Formula & Space group & System & Functional & Remark & Result & expt. \\
\hline
Ca$_{2}$MnO$_{3}$ & Immm, no. 71 & - & PBEsol & doubtful & harmonic mean of the directional hole effective masses 6.341 mₑ & - \\
Cl$_{6}$CrInSn & P3, no. 143 & [1-100]–[11-20] shear strain: +1.5% & r²SCAN+rVV10 & doubtful & CBM effective mass 1.63 mₑ & - \\
Cs$_{2}$F$_{6}$Ge & Fm-3m, no. 225 & - & PET-MAD-S 1.6+D3(BJ) (machine-learned potential) & - & V/N 19.7 A^3/atom & volume 20.18 Å³/atom (diffraction) \\
NbAu6Zn & P4/mmm & - & MGGAC & - & mean density of states in a window of roughly ±0.2 eV centred on E$_{F}$ 0.433 states/eV per atom & - \\
PbVNO2 & P4/mmm & - & rSCAN & - & V/N 11.5 A^3/atom & - \\
Ga8Pb & I4/mmm & - & SOGGA & - & V/N 19.0 A^3/atom & - \\
Hf2NiCu3AlGa & P3m1 & +2.25% biaxial strain in the (0001) plane & HSE06 & - & calculated bandgap 0.00 eV & - \\
OSc$_{2}$Zn & R-3m, no. 166 & using the MgSc$_{2}$O cell parameters & PBEsol & - & mean density of states in a window of roughly ±0.2 eV centred on E$_{F}$ 0.702 states/eV per atom; mean carrier speed at the Fermi energy 2.822 10⁵ m/s; Hill-averaged shear modulus G$_{H}$ 34.69 GPa; Young's modulus (Voigt–Reuss–Hill average) 85.63 GPa; stiffness matrix element C11 141.1 GPa; stiffness matrix element C12 26.23 GPa & - \\
Br$_{3}$Cd$_{3}$Sb & Pm-3m, no. 221 & biaxially strained by -3.6% in the (111) plane, cell otherwise fixed & HSE06 & - & mean density of states in a window of roughly ±0.2 eV centred on E$_{F}$ 0.078 states/eV per atom & - \\
AgAu$_{2}$Bi$_{2}$FrK$_{2}$ & C2/m, no. 12 & - & r²SCAN0 & - & calculated smallest direct gap 2.069 eV; median optical transition energy E$_{med}$ 3.945 eV & - \\
AuC$_{2}$Rb & P4/mmm, no. 123 & - & HSE06 & - & bulk modulus K 34 GPa & - \\
PdPt$_{7}$ & Fm-3m, no. 225 & +1.5% biaxial strain parallel to (001) & PBEsol & - & mean density of states in a window of roughly ±0.2 eV centred on E$_{F}$ 1.856 states/eV per atom; strain energy per atom 5.121 meV per atom; average in-plane stress (σ$_{xx}$ + σ$_{yy}$)/2 (tensile > 0) 3.408 GPa & - \\
AlInS2 & R3m & - & r²SCAN & - & V/N 20.1 A^3/atom & - \\
AlCo$_{2}$Ta$_{2}$ & P4/mbm, no. 127 & -1.5% biaxial strain parallel to (001) & r²SCAN & - & out-of-plane strain normal to (001) 1.716 % & - \\
Pd2AgCu2In & P-6m2 & - & PBEsol+DMFT & - & largest screened d-shell local moment in the paramagnetic phase 0.010 μB; max. d-shell μ$_{inst}$ 0.639 μB; mass enhancement m*/m 1.010 & - \\
TaCoPtAl5 & Pmm2 & on the lattice of TaCoNiAl5 & MACE-MPA-0 (machine-learned potential) & - & Hill-averaged shear modulus G$_{H}$ 75.14 GPa; Young's modulus (Voigt–Reuss–Hill average) 199.9 GPa; Poisson's ratio (Voigt–Reuss–Hill average) 0.331; aggregate compressional wave velocity V$_{P}$ 5.915 km s⁻¹; shear sound speed (polycrystalline) 2.976 km s⁻¹; Θ$_{D}$ (elastic) 412.8 K & - \\